Task: estimate the BEEF-vdW result for lead iodide (Cmc21).
Answer: mean atomic volume 48.1 Å3/atom
In the lab, PbI2 (R-3m) shows a volume of 41.84 Å³/atom (diffraction).